DFT results

According to SevenNet-l3i5 (machine-learned potential), monoclinic ZnNa2S2 (space group #14) has an energy of formation of -1.00 eV/atom.

According to PBEsol, tetragonal Al2CuRh (space group #123) has a volume of 13.1 Å³/atom.

At the PBEsol level, CsCl-type AgLa shows a volume of 26.4 Å³/atom. Experimentally, AgLa (Pm-3m) has a volume of 26.58 Å³/atom (diffraction).

According to SCAN, antiperovskite GaCr3N (under biaxial strain of +1% in the (001) plane) has a density of states within about 0.2 eV of the Fermi level of 0.885 states/eV per atom.

According to r2SCAN, LiNbO3-type MgSiO3 (under biaxial strain of -1.2% in the (0001) plane) has a hole mass (harmonic mean over directions) of 1.737 m_e.

At the WC level, Ta2W3NbC6 (space group Cm) (remark: doubtful: it includes the strain energy of another functional's geometry) shows an energy of formation of -0.27 eV/atom.

At the PBEsol level, InAlAsP (space group Pmm2) (-3% biaxial strain in the (001) plane, other dimensions held) shows a hole mass (harmonic mean over directions) of 0.206 m_e, an energy relative to the unstrained cell of 23.65 meV/atom and a mean in-plane stress, positive in tension of -5.435 GPa.

According to LAK, MoAg (space group Cmmm) (-1.2% biaxial strain in the (010) plane) has a density of states within about 0.2 eV of the Fermi level of 0.733 states/eV per atom and a mean Fermi velocity of 5.553 10⁵ m/s.

According to PBEsol, monoclinic Ga6HfNb (space group #12) has a density of 8.895 g/cm³, a mean distance to the nearest neighbour of 2.688 Å, a lattice constant a of 9.636 Å, a lattice constant b of 3.814 Å, a lattice constant c of 7.636 Å and a β of the conventional cell of 113.4 °.

According to PBEsol, CaAuBi (space group F-43m) has an energy of formation of -0.75 eV/atom.

According to PBE, Mg2Cd3HgTe6 (space group Cm) (+3% biaxial strain in the (100) plane) has a volume of 36.4 Å³/atom.

According to GW (G₀W₀@PBE), cubic perovskite TiSrO3 (under biaxial strain of +0.75% in the (111) plane) has a theoretical smallest direct gap of 3.567 eV. In experiments on unstrained TiSrO3 (cubic perovskite, Pm-3m), the smallest direct gap is 3.75 eV (Γ-Γ).